First-principles data

SevenNet-0 (machine-learned potential) run on Mg3ZnS4 (space group Cmmm) finished: volume = 18 Å³/atom
MACE-MPA-0 (machine-learned potential) run on GePb3C3Sn (space group Pmm2), under uniaxial strain of -1.5% in the [100] direction finished: volume = 21 Å³/atom
GGA-PBE run on AuGaBi2 (space group P4/mmm) finished: volume = 25 Å³/atom
MACE-MPA-0 (machine-learned potential) run on AgAuSn8 (space group C222) finished: volume = 26 Å³/atom
PET-OMat-S (machine-learned potential) run on Fe3PdNi2 (space group C2/m), biaxially strained by +2% in the (001) plane finished: volume = 12 Å³/atom
MACE-MPA-0 (machine-learned potential) run on KFeSSe (space group Cc), biaxially strained by +3.6% in the (001) plane (remark: not the ground state) finished: volume = 27 Å³/atom
GGA-PBEsol run on cubic LaAlO3 (space group Pm-3m), under uniaxial strain of +2% in the [110] direction finished: volume = 11 Å³/atom; vs measured: unstrained LaAlO3 (Pm-3m): volume = 11.11 Å³/atom (diffraction)
GGA-PBE run on 3R-YCuO2 finished: volume = 16 Å³/atom
MACE-MPA-0 (machine-learned potential) run on GeSiO4 (space group P2_1) finished: volume = 16 Å³/atom
MACE-MPA-0 (machine-learned potential) run on Ti2CuAl3 (space group Cm), biaxially strained by -1.5% in the (010) plane finished: volume = 15 Å³/atom
SevenNet-l3i5 (machine-learned potential) run on NaTaO3 (space group R-3) finished: volume = 13 Å³/atom; vs measured: NaTaO3 (Pnma): volume = 12.54 Å³/atom (diffraction)
GGA-PBEsol run on In2Ga3P2As3 (space group Imm2), at p = 4 GPa finished: volume = 22 Å³/atom